formula & symmetry & system & functional & remark & result & measured \\
\hline
tetragonal TiPdCuAu & #119 & - & PBEsol & - & magnetic moment 0.11 μB per atom & - \\
triclinic Zn₂Hg₄Se₃S₃ & #1 & - & PBEsol & - & shear modulus (Hill average) 18.91 GPa; Young's modulus (Hill average) 51.34 GPa; Poisson's ratio (Hill average) 0.357; longitudinal speed of sound in a polycrystal 3.464 km/s; transverse speed of sound in a polycrystal 1.631 km/s; elastic Debye temperature 187.8 K & - \\
Ge2Si3 & Imm2 & - & GFN1-xTB (tight binding) & - & volume 22.9 Å³ per atom & - \\
tetragonal DyRuSi₃ & #107 & - & MACE-MPA-0 (machine-learned potential) & - & elastic constant C44 50.97 GPa; Poisson's ratio (Hill average) 0.335; longitudinal speed of sound in a polycrystal 5.039 km/s; transverse speed of sound in a polycrystal 2.511 km/s; elastic Debye temperature 324.1 K & - \\
rhombohedral Ca₂BiI & #166 & - & PET-MAD-S 1.6 (machine-learned potential) & - & shear modulus (Hill average) 15.13 GPa; Young's modulus (Hill average) 37.81 GPa; elastic constant C11 47.04 GPa; elastic constant C12 16.32 GPa; elastic constant C13 15.02 GPa; elastic constant C33 40.27 GPa & - \\
MgZn2SSe2 & Cm & - & r2SCAN & - & electron effective mass 0.18 electron masses & - \\
monoclinic BaAsH & #11 & - & PBEsol & - & calculated band gap 0.32 eV & - \\
Nb9Fe2Ru & C2/m & +2% biaxial strain in the (001) plane & optB88-vdW & - & density of states within about 0.4 eV of the Fermi level 0.863 states/eV per atom & - \\
rutile GeO2 & P42/mnm & +3.6% shear strain between [001] and [100] & PBEsol & - & static dielectric constant 14.3 & unstrained GeO2 (P42/mnm): static permittivity = 14.5 (single crystal, in the basal plane, infrared reflectance) \\
triclinic Mg₆SO₃Se₂ & #1 & P = 3 GPa & r2SCAN & - & volume 15.4 Å³ per atom & - \\
orthorhombic K₂Na₂TiTe₄ & #21 & +2% biaxial strain parallel to (100) & r2SCAN & without LO-TO splitting & highest zone-center phonon 288 cm⁻¹ & - \\
trigonal BaLaAg₂Zn₂ & #164 & - & PET-OMAD-S (machine-learned potential) & - & elastic constant C44 10.59 GPa; Poisson's ratio (Hill average) 0.354; longitudinal speed of sound in a polycrystal 3.018 km/s; transverse speed of sound in a polycrystal 1.433 km/s; elastic Debye temperature 163.7 K & - \\